Calculations on Cu$_{2}$Ru$_{3}$TaTi$_{4}$ (Cm) with hybrid DFT (HSE06) yield an electronic density of states near the Fermi level (within about 0.4 eV) of 0.415 states/eV per atom.
Calculations on ZnNiPt$_{2}$ (I4/mmm) with DFT (PBEsol) yield a minimum optical phonon frequency ω$_{min}$ at the Γ point (imaginary modes negative) of 95.36 cm⁻¹.
With SevenNet-0 (machine-learned potential), we obtain for RhYMg (Pnma) a formation energy from the elements of -0.67 eV/atom.
With hybrid DFT (HSE06), we obtain for the (100) surface plane of Rb$_{4}$FrH$_{5}$ (Immm) (t$_{film}$ = 6.4 Å) a VBM depth below vacuum of 3.54 eV.
Calculations on Sn3Ge5S3Te5 (Pm) with SCAN (remark: doubtful: it includes the strain energy of another functional's geometry) yield a formation energy from the elements of -0.15 eV/atom.
With hybrid DFT (HSE06), we obtain for the (0001) surface plane of Zn$_{3}$Cu$_{2}$Rh$_{2}$ (R$\bar{3}$m) (t$_{film}$ = 6.0 Å) an electron work function of 4.45 eV.
With DFT (r2SCAN), we obtain for a neutral v$_{Tl}$ center in TiTl$_{2}$LiCl$_{6}$ (R$\bar{3}$) (40-site supercell, all Δμ = 0 relative to the elemental phases) (remark: doubtful: the run may have ended in a false, metastable or unconverged electronic or spin state) a defect formation energy of 0.75 eV.
With DD-RSH-CAM, we obtain for a Sc$_{Ga}$ center in wolframite-type TaGaO$_{4}$ (P2/c) (substituted fraction x = 1/4) a calculated maximum gap around the Fermi energy of 6.414 eV and a calculated ε(lowest unoccupied) − ε(highest occupied) of 6.414 eV. Experiment gives undoped TaGaO4 (P2/c) a band gap of 4.61 eV (powder, diffuse reflectance).
Calculations on ZnCoZr (P$\bar{6}$2m) with hybrid DFT (HSE06) (remark: doubtful: it relaxed to a cell whose proportions differ from the given one's by over 8%) yield a calculated electronic band gap of 0.00 eV.
Calculations on Al$_{2}$CaTe$_{4}$ (Cccm) with HISS yield a calculated maximum gap around the Fermi energy of 2.397 eV and a calculated ε(lowest unoccupied) − ε(highest occupied) of 2.397 eV.
With OFR2, we obtain for Ti8Al2C3N3 (P-3m1) an electronic density of states near the Fermi level (within about 0.4 eV) of 0.325 states/eV per atom.
With hybrid DFT (HSE06), we obtain for the (001) surface plane of Ti$_{3}$SiC (Pnma) (t$_{film}$ = 17.6 Å) an electron work function of 4.08 eV.
Calculations on a sheet of In2SeS (Imm2) (1 layer) with HISS yield an E$_{vac}$ − E$_{CBM}$ of 4.07 eV.
With vdW-DF-C09, we obtain for a P$_{O}$ center (3-fold site) in a sheet of PdSeO$_{3}$ (substituted fraction x = 1/18) (remark: doubtful) a VBM depth below vacuum of 4.80 eV.
With r2SCAN+rVV10, we obtain for Ir$_{5}$CrV$_{4}$ (P4/mmm) an electronic density of states near the Fermi level (within about 0.2 eV) of 0.999 states/eV per atom.
With DFT (PBEsol), we obtain for Ta2Nb2As3P5 (P1) a Voigt–Reuss–Hill shear modulus of 109.8 GPa, a modulus of elasticity (Hill average) of 267.8 GPa, a maximum zone-centre vibrational frequency of the computational cell of 382.9 cm⁻¹, a mixing energy relative to TaNbAs$_{4}$ and TaNbP$_{4}$ in the Cm structure of 16.43 meV atom⁻¹, a Poisson's ratio from the Hill-averaged bulk and shear moduli of 0.220 and a polycrystalline P-wave velocity of 6.245 km s⁻¹.